Computed values

Compound	Space group	Case	Method	Remark	Result	lab value
CaSr3S4	P4/mmm, no. 123	-1.5% (100) biaxial strain	r²SCAN	-	c lattice constant 11.73 angstrom; volumetric mass density 3.442 g cm⁻³; average nearest-neighbor distance 2.900 angstrom; shortest Sr–neighbor distance in the first coordination shell 2.894 angstrom; d_max from Sr to its first coordination shell 3.011 angstrom; out-of-plane strain normal to (100) 0.960 %	-
V3Ni2	I4/mmm, no. 139	-	r²SCAN	without LO-TO splitting	highest Γ-point phonon frequency 315 cm⁻¹	-
ZrTiAgCu	P4mm	-	BEEF-vdW	-	DOS near E_F (about ±0.4 eV) 0.663 states/eV per atom; mixing enthalpy with respect to P4mm Ti2AgCu and P4mm Zr2AgCu 11.87 meV per atom	-
Li2TiI6	R-3, no. 148	-	RS-DDH	-	calculated band gap 2.03 eV	-
CuBS2	I-42d	+2.25% biaxial strain in the (100) plane	WC	-	calculated E_g^dir 1.791 eV	unstrained CuBS2 (I-42d): band gap 3.61 eV (powder, UV-Vis diffuse reflectance)
KTlGeCl5Br	Imm2, no. 44	-	GGA-PBEsol	-	ΔH_f -1.17 eV atom⁻¹	-
Hf2TiSe3Te3	P3m1, no. 156	-	r2SCAN+D3(BJ)	-	calculated band gap 0.00 eV	-
Ta3Pd	Cmmm, no. 65	-	MS-B86bl	-	mean atomic volume 16.9 Å³/atom	-